First-principles data

| Formula | Symmetry | Case | Functional | Remark | Result | measured |
|---|---|---|---|---|---|---|
| Ti9Al3C2N | P-3m1, #164 | - | GGA-PBEsol | - | volume 14.0 Å³/atom | - |
| TaTiW2Mo2 | I4/mmm | - | DFT-LDA | - | density of states within about 0.4 eV of the Fermi level 0.742 states/eV per atom | - |
| Sn2Ge3C | Cm | - | SevenNet-0 (machine-learned potential) | doubtful: it relaxed to a cell whose proportions differ from the given one's by over 8%; without LO-TO splitting | top optical phonon 537 cm-1 | - |
| CuFeS2 | I-4 | - | GGA-PBEsol | - | density of states within about 0.2 eV of the Fermi level 0.328 states/eV per atom; largest spin moment on one atom 2.769 μB | CuFeS2 (chalcopyrite, tetragonal, I-42d): ordered moment 3.85 μB (for Fe, powder neutron diffraction) |
| WPd4 | I4/m | - | GGA-PBEsol | - | shear modulus (Hill average) 95.57 GPa; Young's modulus (Hill average) 253.7 GPa; elastic constant C11 346.1 GPa; elastic constant C12 175.2 GPa; elastic constant C13 207.6 GPa; elastic constant C33 333.9 GPa | - |
| AlGa4NP4 | P1, #1 | (001) biaxial strain, ε = -1.6% | GGA-PBEsol | - | theoretical band gap 1.38 eV | - |
| Lu2SiSe | R-3m, #166 | - | HSE | - | energy of formation -1.37 eV/atom | - |
| LaEuNi2O6 | P4/mmm, #123 | - | GGA-PBEsol | doubtful: the average over energy may be far from the value at the Fermi level itself, and can even change the other way | density of states within about 0.2 eV of the Fermi level 0.962 states/eV per atom | - |
| Au2GaSn2 | Cmc21, #36 | under uniaxial strain of -1.2% in the [010] direction | HSE | - | density of states within about 0.2 eV of the Fermi level 0.219 states/eV per atom; energy relative to the unstrained cell 0.685 meV/atom; uniaxial stress, positive in tension -0.766 GPa | - |
| Sr3Fe2O4Cl2 | I4/mmm, #139 | - | r2SCAN+rVV10 | - | energy of formation -2.45 eV/atom | - |
| Ti2Pd7 | C2/m | - | GGA-PBEsol | - | density of states within about 0.2 eV of the Fermi level 0.727 states/eV per atom | - |
| KLaZrSnO6 | P-421m | - | MACE-MPA-0+D3(BJ) (machine-learned potential) | - | volume 13.7 Å³/atom | - |
| Ag3Cu3Sn2 | R3m, #160 | 6 GPa | GGA-PBEsol | - | volume 15.4 Å³/atom | - |
| In | Im-3m | - | r²SCAN | - | volume 26.6 Å³/atom | In (I4/mmm): volume 26.14 Å³/atom (diffraction) |
| Cd5Hg2STe6 | Cm, #8 | (001) biaxial strain, ε = -1.2% | PET-MAD-S 1.6+D3(BJ) (machine-learned potential) | - | volume 32.8 Å³/atom | - |
| CaCu2S2 | P-3m1 | - | r²SCAN | - | theoretical band gap 1.62 eV | - |
| Al6S2OSe6 | Imm2 | - | GW (G0W0 from r2SCAN) | - | theoretical band gap 4.42 eV | - |
| Co3AgCu4 | Cm, #8 | +3.38% shear deformation between [100] and [010] | r²SCAN | - | density of states within about 0.2 eV of the Fermi level 0.497 states/eV per atom; spin polarisation near the Fermi level -43.71 %; largest spin moment on one atom 1.954 μB; energy relative to the unstrained cell 1.042 meV/atom; shear stress 0.847 GPa | - |
| pentacene (C22H14) | P-1, #2 | 2 GPa | rVV10 | doubtful: the cell isn't fully relaxed | volume 8.2 Å³/atom | C22H14 (P-1) at ambient pressure: volume 9.68 Å³/atom (293 K, diffraction) |
| Cd2Al3GaS8 | C2, #5 | - | SCAN | - | mean electron mass 0.27 m_e | - |
| KCdCrBr6 | P312, #149 | (0001) biaxial strain, ε = -1% | HSE | - | largest spin moment on one atom 3.052 μB; energy relative to the unstrained cell 0.830 meV/atom; mean in-plane stress, positive in tension -0.392 GPa | - |
| lanthanum monobismuthide (LaBi) | P4/mmm, #123 | 4.5 GPa | SCAN | - | theoretical band gap 0.00 eV | LaBi (NaCl type, Fm-3m) at ambient pressure: band gap 0 eV (a metal, no gap) |
| BaYPt4 | F-43m, #216 | - | LDA (VWN) | - | theoretical band gap 0.00 eV | - |
| CoNiW2P4 | P-3m1, #164 | +3% shear deformation between [0001] and [1-100] | PBEsol+DMFT | - | largest lasting moment of a d shell in the paramagnet 0.089 μB; largest instantaneous moment of a d shell 1.309 μB; mass enhancement of the quasiparticles 1.119 | - |
| MgGe2I6 | C2/m, #12 | - | SCAN0 | - | theoretical smallest direct gap 3.741 eV | - |
| Ga5Al3NSb7 | Pmm2, #25 | - | PET-OMAD-S (machine-learned potential) | - | volume 25.7 Å³/atom | - |
| strontium hafnium selenide (SrHfSe3) | Amm2, #38 | - | HSE | - | theoretical band gap 0.83 eV | - |
| Ba2CoB2O6 | R-3m, #166 | +3.6% (0001) biaxial strain, out-of-plane dimension fixed | optB88-vdW | doubtful: the average over energy may be far from the value at the Fermi level itself, and can even change the other way | density of states within about 0.4 eV of the Fermi level 0.336 states/eV per atom | - |
| Zn6Te5S | I222, #23 | - | Stillinger-Weber (force field) | doubtful: it relaxed to a cell whose proportions differ from the given one's by over 8% | shear modulus (Hill average) 17.36 GPa; Young's modulus (Hill average) 48.76 GPa; Poisson's ratio (Hill average) 0.404; longitudinal speed of sound in a polycrystal 4.360 km/s; transverse speed of sound in a polycrystal 1.748 km/s; elastic Debye temperature 199.3 K | - |
| InAl3N2As2 | R3m, #160 | - | GGA-PBEsol | - | energy of formation -0.38 eV/atom | - |
| Pb5S2Se2Te | C2/m, #12 | - | HSE | - | theoretical band gap 0.86 eV | - |
| MgCd3Se2Te2 | Cmmm, #65 | - | DFT-LDA | - | volume 23.5 Å³/atom | - |